PBE+D3 predicts that neutral interstitial H (Hᵢ) in orthorhombic Sn₃GeO₈ (Immm, orthorhombic) (24-atom supercell, elemental reference states) (remark: doubtful: it includes the strain energy of another functional's geometry) has a formation energy of 0.28 eV.
DFT (LDA) gives trigonal SnSi₂Ge₃(112̄0) surface (P3m1, trigonal) (H-capped slab of thickness 4.1 Å) an electron affinity of 2.98 eV.
DFT-PBEsol gives the (0001) surface of HfNi3 (P63/mmc) (12.9 Å film) a calculated band gap of 0.00 eV.
AM05 gives tetragonal AlZn₂Mn₃(110) surface (P4/mmm, tetragonal) (7.8 Å thick film) a density of states within about 0.2 eV of the Fermi level of 0.926 states/eV per atom, a spin polarisation near the Fermi level of -36.64 % and a largest spin moment on one atom of 3.703 μB.
HSE06@PBE gives tetragonal LaOCl (P4/nmm) a calculated band gap of 6.40 eV.
revPBE gives the (100) surface of RhTe2 (Pnnm) (5.4 Å film) (remark: doubtful: it includes the strain energy of another functional's geometry) a surface energy of 0.77 J/m².
SevenNet-0+D3(BJ) (machine-learned potential) predicts that orthorhombic NbTaO₅ (Pmc2₁, orthorhombic) (remark: doubtful: it relaxed to a cell whose proportions differ from the given one's by over 8%) has a formation energy of -2.61 eV per atom.
DFT-PBE gives Zn substituting for Al in CuAlTe2 (I-42d) (1 in 8) a lattice constant a of 6.074 Å, a lattice constant c of 12.18 Å, a mean distance from the doped site to its 4 nearest neighbours of 2.666 Å and a change in volume per atom of -0.224 %.
DFT-PBEsol gives L12 Ti₃Au a lattice constant a of 4.017 Å, a density of 8.723 g/cm³, a mean distance to the nearest neighbour of 2.841 Å and a shortest distance between two atoms of 2.841 Å. Experiment gives it a = 4.147 Å (diffraction).
DFT-PBEsol predicts that tetragonal Pd₂SrGe₂(100) surface (I4/mmm, tetragonal) (6.5 Å thick film) has a surface energy of 1.03 J/m².
rSCAN gives HfSnW2O10 (Pm) (remark: doubtful: it includes the strain energy of another functional's geometry) an energy of mixing from SnWO5 and HfWO5 in the Pm structure of 13.6 meV/atom.
hybrid DFT (HSE06) predicts that GaCsS₂-mC16(001) surface (C2/c, monoclinic) (5.5 Å thick film) has a calculated smallest direct gap of 3.809 eV.
DFT-PBEsol predicts that tetragonal CdRh₂La₂(100) surface (P4/mbm, tetragonal) (7.6 Å thick film) has a surface energy of 1.05 J/m².
rVV10 gives 2H-MoTe2 (P63/mmc) a calculated band gap of 0.68 eV. In the lab, it shows a band gap of 1.0 eV (2H, indirect, bulk).
hybrid DFT (HSE06) gives a sheet of In2SeS (P-3m1) (1 layer) a calculated smallest direct gap of 2.641 eV.
DFT-PBE predicts that the (112̄0) facet of hexagonal CuInS₂ (copper indium disulfide) (P6₃/mmc, hexagonal) (9.8 Å thick film) has an ionization energy of 5.48 eV. In experiments on CuInS2 (I-42d), the ionisation energy is 5.05 eV.
DFT-PBEsol predicts that a neutral Ga vacancy (site 1 of 2) in YGa2N3 (P3m1) (24-atom cell, from the pure elements) (remark: doubtful: it includes the strain energy of another functional's geometry) has a formation energy of 7.00 eV.
DFT-PBEsol predicts that a 2D sheet of Sn₂ZrHfN₄Cl₄ has an energy of mixing from ZrSnN2Cl2 and HfSnN2Cl2 as such sheets of 0.170 meV/atom.
PET-MAD-S 1.6 (machine-learned potential) gives trigonal Pb₄C₃Ge(112̄0) surface (P3m1, trigonal) (7.9 Å thick film) a surface energy of 0.74 J/m².
DFT (LDA) gives monoclinic InCu₂LaO₄(010) surface (C2/m, monoclinic) (3.6 Å thick film) a calculated smallest direct gap of 1.612 eV.
DFT (r2SCAN) gives a sheet of CrAlO2Cl2 (Pmm2) (2 layers) (remark: doubtful) an ionization energy of 6.60 eV.
DFT-PBEsol gives a 2D sheet of Sc₂Sb₂S₃Te₃ a lattice constant a of 3.913 Å, a lattice constant b of 7.005 Å, a mean distance to the nearest neighbour of 2.674 Å, a height between the outermost atoms of 6.701 Å and a mean distance from S to its 3 nearest neighbours of 2.607 Å.
HSE06@PBE gives the (010) facet of orthorhombic ZnCl₂ (zinc(II) chloride) (Pna2₁, orthorhombic) (15.6 Å thick film) a calculated band gap of 5.10 eV.
HSE06@PBE predicts that orthorhombic CdAs(010) surface (Pbca, orthorhombic) (11.7 Å thick film) has an ionization energy of 4.91 eV.
r2SCAN+D4 gives neutral interstitial Li (Liᵢ) in trigonal ZnCd₅S₃Se₃ (P3m1, trigonal) (48-atom supercell, elemental reference states) a formation energy of -0.15 eV.
DFT-PBE predicts that orthorhombic CoFeB₂(100) surface (Pmn2₁, orthorhombic) (4.5 Å thick film) has a surface energy of 3.00 J/m².
DFT-PBEsol predicts that a neutral O vacancy in Zr3O (P6322) (24-atom cell) has a mean outward shift of the defect site's first shell of neighbours of 0.017 Å and a largest shift of a host atom of 0.038 Å.
r2SCAN+D3(BJ) gives a 2D sheet of rhombohedral InSbSeTe₂ (R3m, rhombohedral) (2L) a calculated smallest direct gap of 0.494 eV.
DFT-PBEsol predicts that a Cd atom occupying a Li lattice site (Cd_Li) in tetragonal FeLiP (P4/nmm, tetragonal) (with 25% cadmium) has a density of states within about 0.4 eV of the Fermi level of 0.384 states/eV per atom.
MACE-MPA-0 (machine-learned potential) gives a N atom occupying a C lattice site (N_C) (next to 3 Si) in trigonal NbSiC₂ (P3m1, trigonal) (1-in-16 replacement) a substitution energy of -1.38 eV.
RPBE gives a neutral lattice vacancy (V_Mg) in fcc elemental magnesium (27-atom supercell, elemental reference states) a formation energy of 0.90 eV. When Mg (hcp, P63/mmc) is measured, the vacancy formation energy is 0.79 eV (one of two values listed).
LAK gives orthorhombic GaInAs₂(100) surface (Pmn2₁, orthorhombic) (4.2 Å thick film) an electron affinity of 3.50 eV.